DFT results

r²SCAN run on EuAu (No. 63), +0.8% biaxial strain parallel to (001) finished: electronic DOS in a window of about ±0.2 eV centered on the Fermi energy = 1.181 states/eV per atom, average v_F = 2.631 10⁵ m/s, electron spin polarization in an energy window around E_F = 57.09 %, largest atomic spin magnetic moment = 6.562 μB, E_strain = 0.435 meV per atom, direction-averaged in-plane stress σ_ip (positive for tension) = 0.474 GPa
r²SCAN run on InGa2 (No. 139) finished: formation enthalpy = 0.12 eV/atom
r²SCAN run on Fe8Co4SiGe3 (No. 215) finished: elastic constant C44 = 143.5 GPa, largest atomic spin magnetic moment = 2.901 μB, Poisson's ratio (Voigt–Reuss–Hill average) = 0.304, longitudinal wave speed c_L in a polycrystal = 5.963 km/s, transverse elastic wave velocity in the polycrystal = 3.162 km/s, Θ_D (elastic) = 468.1 K
SevenNet-l3i5 (machine-learned potential) run on Ga2InAs3 (Cmc21) finished: average volume per atom = 25.7 Å³/atom
N12 run on In3GaAs2Sb2 (No. 38), +1% biaxial strain parallel to (010) finished: E_strain = 1.689 meV per atom, direction-averaged in-plane stress σ_ip (positive for tension) = 0.937 GPa
rVV10 run on C6H5N3OS (No. 4), at a pressure of 2 GPa (remark: without LO-TO splitting) finished: top zone-centre optical mode = 3132 cm^-1
MACE-MPA-0 (machine-learned potential) run on Sr2AuGa (No. 38) (remark: doubtful: it relaxed to a cell whose proportions differ from the given one's by over 8%) finished: average volume per atom = 30.7 Å³/atom
SevenNet-0 (machine-learned potential) run on MnFeNi4Ga2 (No. 123), +2% uniaxial strain parallel to [001] finished: E_strain = 0.585 meV per atom, uniaxial tensile stress (negative in compression) = 0.834 GPa
GGA-PBEsol run on Pb3HgSSe3 (No. 8) finished: Θ_D (elastic) = 158.4 K, hole effective mass (harmonic mean over directions) = 0.340 m_0
PET-OMat-S (machine-learned potential) run on Tl4CdHgSi2S8 (No. 111) finished: average volume per atom = 25.8 Å³/atom
GGA-PBEsol run on Cu2Ga2STe3 (No. 7), P1 chemical order, 42% hetero-pairs finished: energy relative to the C2 ordering = 8.066 meV per atom
HSE run on Pb2CrWO6 (No. 225), -1.6% uniaxial strain parallel to [110] finished: largest atomic spin magnetic moment = 2.660 μB
rVV10 run on C8O4Te2 (No. 58) finished: lowest zone-center optical phonon frequency (negative if imaginary) = 20.07 cm^-1
LDA run on PdNb2S6 (No. 12), +2.4% biaxial strain parallel to (010) finished: calculated band gap E_g = 0.00 eV
LDA run on Pd3TeSSe4 (P3m1) finished: electronic DOS in a window of about ±0.2 eV centered on the Fermi energy = 0.446 states/eV per atom
LDA (VWN) run on AuTlBr4 (C2/m) finished: calculated band gap E_g = 0.74 eV
GGA-PBEsol run on Mn3N2 (No. 139), +3% strain along the [001] axis, no transverse cell relaxation (remark: not the ground state; doubtful) finished: E_strain = 10.96 meV per atom
GGA-PBEsol run on Ru2Co3Pd2 (No. 12), at the lattice parameters of Fe2Co3Pd2 finished: average nearest-neighbour interatomic distance = 2.498 Å, mean bond length between the Ru site and its 12 nearest neighbours = 2.565 Å
MVS run on MgMn2SeTe2 (No. 71) (remark: not the ground state) finished: electronic DOS in a window of about ±0.2 eV centered on the Fermi energy = 0.029 states/eV per atom, electron spin polarization in an energy window around E_F = 15.97 %, largest atomic spin magnetic moment = 4.459 μB
r2SCAN+rVV10 run on NbN (I41md) finished: average volume per atom = 10.8 Å³/atom; vs experiment: NbN (Fm-3m): volume 10.47 Å³/atom (diffraction)
GAM run on Ta5Ru (No. 65), applied [010]–[100] shear of +4.5% finished: electronic DOS in a window of about ±0.2 eV centered on the Fermi energy = 0.824 states/eV per atom, E_strain = 13.09 meV per atom, τ_shear = 5.299 GPa
r2SCAN+SOC run on ZrPo (No. 194), +1.5% uniaxial strain parallel to [1-100] (remark: doubtful) finished: average v_F = 3.462 10⁵ m/s
r2SCAN+D3(BJ) run on TeS2 (No. 19) finished: average volume per atom = 27.8 Å³/atom
LDA run on F (C2/m) finished: conduction-band effective mass = 1.76 m_0